| Formula | Space group | System | experiment | Functional | Result |
|---|---|---|---|---|---|
| MoPt2-type VPt2 | No. 71 | - | formation enthalpy = -111.6 kJ/mol (direct synthesis calorimetry at 1473 K) | r2SCAN+D3 | E_form -0.61 eV per atom |
| NaB15 | Imma | - | volume = 7.92 Å³/atom (diffraction) | LDA | cell volume per atom 7.6 Å^3/atom |
| CsHoZnTe3 | No. 63 | - | volume = 35.31 Å³/atom (153 K, diffraction) | r2SCAN0 | cell volume per atom 36.4 Å^3/atom |
| IrS2 | No. 62 | - | volume = 16.54 Å³/atom (diffraction) | optB88-vdW | cell volume per atom 17.2 Å^3/atom |
| Os2Si3 | No. 60 | - | formation enthalpy = -49.5 kcal/mol (298 K) | rev-vdW-DF2 | E_form -0.41 eV per atom |
| Cd12Ge17B8O58 | No. 81 | structure from r2SCAN relaxation | - | LC-ωPBE | calculated Eg (direct) 9.62 eV |
| calcium ferrite-type SrIn2O4 | - | - | - | BLYP | E_form -1.98 eV per atom |
| Bi4GeTe7 | No. 164 | - | formation enthalpy = -191 kJ/mol | rev-vdW-DF2 | E_form -0.20 eV per atom |
| cubic perovskite SrGeO3 | - | - | - | r2SCAN | optical permittivity ε_opt 4.28 |
| MnSiO3 | No. 14 | - | - | revTPSS | elastic stiffness constant C33 239 GPa; elastic stiffness constant C44 52.1 GPa; elastic stiffness constant C66 42.0 GPa |
| cubic LuH2 | - | - | volume = 10.62 Å³/atom (diffraction) | BEEF-vdW | cell volume per atom 10.7 Å^3/atom |
| Ag2WO4 | No. 34 | structure from r2SCAN relaxation | optical gap = 3.22 eV (at an unstated temperature, on a commercial sample) | r2SCANh | calculated electronic band gap 2.67 eV |